Calculated properties

| formula | space group | system | measured | theory | remark | result |
|---|---|---|---|---|---|---|
| Si₈CGe₇ | Amm2, no. 38 | +2% uniaxial strain along [100] | - | GFN1-xTB (tight binding) | - | average volume per atom 21.4 Å3/atom |
| Ge₃Si₃N₈ | Pm, no. 6 | -2.25% uniaxial strain along [010], other dimensions held | - | GGA-PBEsol | - | average nearest-neighbor distance 1.750 Å; shortest bond length from Si to its first coordination sphere 1.718 Å; longest Si–neighbour distance in the first coordination sphere 1.752 Å |
| Hf₃ZrS₈ | Immm, no. 71 | - | - | GGA-PBE | - | average volume per atom 22.9 Å3/atom |
| Lu₃Mn₂Pb₂Ge | Cmcm, no. 63 | - | - | GGA-PBE | - | a-axis length 4.349 Å; b lattice parameter 11.00 Å; unit cell dimension c 14.97 Å |
| ZrSiC2 | R3m | - | - | GGA-PBEsol | - | orientationally averaged effective hole mass (harmonic average) 0.756 mₑ |
| Sr₃Zr₂SnO₉ | P4/mmm, no. 123 | - | - | rigid-ion Morse (force field) | - | average volume per atom 14.1 Å3/atom |
| zinc-blende SiGe | F-43m | +1.2% biaxial strain in the (110) plane | Si0.5Ge0.5 (diamond-type random alloy, Fd-3m): highest zone-centre phonon = 490 cm⁻¹ (film, 300 K, Raman scattering) | GFN1-xTB (tight binding) | without LO-TO splitting | highest optical phonon frequency at Γ 327 cm^-1 |
| W2TiRuO8 | P2/m | - | - | r²SCAN | - | calculated VBM–CBM gap 0.00 eV |
| tetrataenite (NiFe) | - | - | volume = 11.49 Å³/atom (diffraction) | CHGNet 0.3.0 (machine-learned potential) | - | average volume per atom 11.2 Å3/atom |
| Pd₃Cd₃Al₂ | Pmm2, no. 25 | - | - | r²SCAN | - | mean density of states in a window of roughly ±0.2 eV centred on EF 0.317 states/eV per atom |
| Heusler MnNi₂Si | - | - | - | r²SCAN | - | mean density of states in a window of roughly ±0.2 eV centred on EF 0.516 states/eV per atom; average Fermi velocity 5.218 10⁵ m/s; degree of spin polarisation around EF -24.98 %; maximum local spin moment 3.681 μ_B |
| Cu₃AgBr₄ | P4̄3m, no. 215 | - | - | HSE06 | - | calculated smallest valence-to-conduction band gap at the same k-point 2.063 eV |
| brizziite (NaSbO₃) | - | -1% biaxial strain in the (0001) plane | - | LDA | doubtful | orientationally averaged effective hole mass (harmonic average) 4.583 mₑ |
| ScCd₂ | I4₁/amd, no. 141 | - | - | GGA-PBE | - | calculated VBM–CBM gap 0.00 eV |
| LuFeTe₃ | Pm3̄m, no. 221 | on the lattice of LaFeTe3 | - | GGA-PBE | - | average nearest-neighbor distance 2.821 Å; mean bond length between the Lu site and its 12 nearest neighbours 3.684 Å |
| BaSrZr2O6 | Imm2 | at 16 GPa | - | GGA-PBEsol | doubtful | orientationally averaged effective hole mass (harmonic average) 0.810 mₑ |
| LaAgO₃ | Pm3̄m, no. 221 | - | - | GGA-PBE | doubtful | mean density of states in a window of roughly ±0.2 eV centred on EF 0.177 states/eV per atom |
| B₂NAs | P3m1, no. 156 | at 2 GPa | - | LDA | - | mean density of states in a window of roughly ±0.4 eV centred on EF 0.175 states/eV per atom |
| CaZn₆O₇ | Imm2, no. 44 | - | - | MACE-MPA-0 (machine-learned potential) | - | G_VRH 33.36 GPa; Hill Young's modulus EH 91.23 GPa; VRH Poisson's ratio 0.367; longitudinal acoustic velocity (polycrystalline average) 5.680 km s⁻¹; transverse sound velocity vt of the polycrystalline aggregate 2.600 km s⁻¹; Debye temperature (elastic) 370.2 K |
| SrAlS₂F | P4/mmm, no. 123 | - | - | HSE06@PBE | - | calculated VBM–CBM gap 1.21 eV |
| CdZnO₂ | P3m1, no. 156 | -0.5% biaxial strain in the (0001) plane | - | PET-MAD-S 1.6 (machine-learned potential) | - | average volume per atom 13.8 Å3/atom |
| CaHg₅ | P6/mmm, no. 191 | - | CaHg5 (phase not stated): band gap = 0 eV (a metal, no gap) | r²SCAN | - | calculated VBM–CBM gap 0.00 eV |
| HfZrVN₃ | P3m1, no. 156 | on the lattice of HfZrTiN3 | - | GGA-PBE | - | average nearest-neighbor distance 2.209 Å; mean bond length between the V site and its 6 nearest neighbours 2.176 Å |
| orthorhombic WSnO₄ | - | +2.4% biaxial strain in the (010) plane | unstrained WSnO4 (Pnna): volume = 13.65 Å³/atom (diffraction) | CHGNet 0.3.0 (machine-learned potential) | - | average volume per atom 14.9 Å3/atom |